Simulation summary

We ran r2SCAN+D3(BJ) on GaGeSe (C2/m) and found that its V/N is 24.1 Å³/atom.
We ran DFT (r2SCAN) on In₃ScS₆ (R3) and found that its cell parameter a is 6.570 Å and its lattice parameter c is 17.70 Å.
We ran DFT (r2SCAN) on the (100) surface of HfTaSi (P4/nmm) (9.5 Å film) and found that its average distance from each atom to its closest neighbor is 2.694 Å, its distance between the top and bottom atomic planes of the slab is 7.742 Å and its shortest nearest-neighbor distance is 2.665 Å.
We ran hybrid DFT (HSE06) on B substituting for Ga in In3GaP4 (P-4m2) (1 in 4) and found that its substitution energy E_sub is 2.04 eV.
When a film with its surfaces parallel to the (001) planes of GeO₂ (about 10 Å thick) is calculated with DFT (r2SCAN), the conduction band minimum below the vacuum level is 5.40 eV.
We ran DFT (r2SCAN) on a neutral Sc vacancy defect (6-fold site) in InSc₆S₄ (P2₁/m) (44-atom cell) and found that its average outward relaxation of the first-neighbor shell around the defect is 0.003 Å and its maximum host-atom displacement is 0.053 Å.
When the (110) facet of Ru₄WV₅ (P4/mmm) (6.3 Å film) is calculated with DFT (r2SCAN), the average distance from each atom to its closest neighbor is 2.533 Å, the distance between the top and bottom atomic planes of the slab is 4.350 Å and the shortest nearest-neighbor distance is 2.450 Å.
When a Rb dopant on a K site in RuScK₂O₆ (Fm3̄m) (1 in 8) is calculated with DFT (r2SCAN), the near-Fermi-level density of states (DOS, window half-width ≈ 0.4 eV) is 0.401 states/eV per atom.
We ran hybrid DFT (HSE06) on LaSF (P4/nmm) and found that its computed Eg is 2.32 eV. Experiment gives it a band gap of 2.71 eV (powder, diffuse reflectance).
When a Zn dopant on a Ga site in GaI₂ (C2/m) (1 in 8) is calculated with rVV10, the substitution energy E_sub is 0.54 eV.
We ran hybrid DFT (HSE06) on Cu₄Ag₂As₂Se₃S₅ (Cm) and found that its computed Eg is 0.96 eV.
When an ultrathin sheet of ordered WSe₀.₅Te₁.₅ (P2₁/m) (1 layer) is calculated with HSE12s (remark: doubtful), the VBM depth below vacuum is 5.23 eV.